Computed values

Calculations on N8Si5Zr (Pm) (-0.8% biaxial strain in the (100) plane) with DFT (PBE) yield an E(ε) − E(0) of 1.627 meV atom⁻¹ and an average in-plane normal stress (+ tensile, − compressive) of -2.675 GPa. Calculations on MoPt2Si3 (Pmc21) (-1.5% uniaxial strain along [001]) with DFT (PBE) yield a cell parameter a of 3.536 angstrom, a unit cell dimension b of 9.258 angstrom, a c-axis length of 5.441 angstrom, a mass density of 10.63 g/cm^3, a mean nearest-neighbor separation of 2.449 angstrom and a distance from silicon to the closest atom in its first coordination shell of 2.397 angstrom. In experiments on MoPt2Si3 (Pmc21), a = 3.484, b = 9.151, c = 5.482 Å (293 K, diffraction, on the paper's own axes). Calculations on Br3Cl3Cs2Sn2 (P4mm) with PET-OMat-S (machine-learned potential) yield a ΔEf of -1.49 eV atom⁻¹. Calculations on BaBi2Mg2 (P-3m1) with DFT (PBEsol) yield a directionally averaged hole effective mass (harmonic mean) of 0.113 m0. With DFT (PBEsol), we obtain for Ge2Ir2Tl (P-3m1) a ΔEf of 0.08 eV atom⁻¹. With DFT (PBEsol), we obtain for AlBa2O6Sb (P4/mmm) an elastic stiffness c33 of 222.3 GPa, an elastic stiffness c44 of 122.8 GPa, a Poisson's ratio (Voigt–Reuss–Hill average) of 0.215, a polycrystalline longitudinal sound velocity of 6.599 km s⁻¹, a speed of sound (shear waves, polycrystal) of 3.977 km s⁻¹ and a Debye temperature (elastic) of 560.7 K. Calculations on ScGaAl2As4 (I4/mmm) with DFT (LDA) yield an electronic density of states near the Fermi level (within about 0.2 eV) of 0.409 states/eV per atom. With DFT (PBEsol), we obtain for HgZn3S4 (P-4m2) (-1.2% biaxial strain in the (001) plane) a lowest Γ-point phonon frequency excluding acoustic modes (imaginary reported as negative) of 30.96 cm-1. Calculations on BaTaAu4Al4 (P4mm) with DFT (PBE) yield an electronic density of states near the Fermi level (within about 0.2 eV) of 0.522 states/eV per atom. With DFT (PBE), we obtain for AsMn2P (Pmn21) (+1.5% biaxial strain in the (001) plane) a magnetic moment of 0.79 μB per atom. With DFT (r2SCAN), we obtain for Si7Sn (P3m1) (-1% biaxial strain in the (0001) plane) a cell parameter a of 3.891 angstrom, a c-axis length of 13.04 angstrom, a mass density of 3.064 g/cm^3, a mean nearest-neighbor separation of 2.377 angstrom, a distance from silicon to the closest atom in its first coordination shell of 2.349 angstrom and a maximum first-shell Si–neighbour separation r_max of 2.584 angstrom. With DFT (PBEsol), we obtain for Al4In2NSb5 (P3m1) a ΔEf of 0.04 eV atom⁻¹. With DFT (PBEsol), we obtain for a nanosheet of CdF2 (+0.8% uniaxial strain along a shortest lattice vector) (remark: doubtful) a directionally averaged hole effective mass (harmonic mean) of 1.905 m0. Calculations on W2SeO9 (Cmmm) with PET-OMAD-S (machine-learned potential) yield a Voigt–Reuss–Hill shear modulus of 113.6 GPa and a Hill Young's modulus EH of 276.5 GPa. With DFT (PBE), we obtain for AsCu2Fe2Sb (P4mm) an electronic density of states near the Fermi level (within about 0.2 eV) of 0.473 states/eV per atom, a spin polarization near EF of -0.37 % and a largest on-site spin moment of 2.346 μ_B. Calculations on GeS2 (Pa-3) (on the lattice of SnS2) with DFT (PBE) yield a lowest Γ-point phonon frequency excluding acoustic modes (imaginary reported as negative) of -75.74 cm-1. Calculations on HfW3Mo2N6 (P-3m1) (+2% biaxial strain in the (0001) plane) with MACE-MPA-0 (machine-learned potential) yield a mean atomic volume of 10.6 Å3/atom. With DFT (PBE), we obtain for NiCuAl (Cm) (-2.4% uniaxial strain along [001]) a cell parameter a of 10.96 angstrom, a unit cell dimension b of 2.712 angstrom, a c-axis length of 5.078 angstrom, a mass density of 6.731 g/cm^3, a mean nearest-neighbor separation of 2.474 angstrom and a distance from nickel to the closest atom in its first coordination shell of 2.455 angstrom. With PBE+D3(BJ), we obtain for S2Se2SnTi (P3m1) (remark: doubtful: the gap is so narrow that the bands may be crossed or inverted) a computed direct band gap of 0.272 eV. With DFT (r2SCAN), we obtain for N2SrTi (P4/nmm) (at 20 GPa) a directionally averaged hole effective mass (harmonic mean) of 0.360 m0. With DFT (r2SCAN), we obtain for CsLaZr2O6 (Amm2) (-3% uniaxial strain along [010]) a CBM effective mass of 0.67 m0. Calculations on β-CN2Sr with DFT (PBEsol) yield a mean atomic volume of 16.9 Å3/atom. In experiments on CN2Sr (R-3m), the volume is 17.12 Å³/atom (293 K, diffraction). With DFT (r2SCAN), we obtain for a nanosheet of MoSSe an E_vac − EF of 4.88 eV. Calculations on Si2TaZr (Immm) with DFT (PBE) (remark: without LO-TO splitting) yield a highest optical phonon frequency at Γ of 357 cm-1.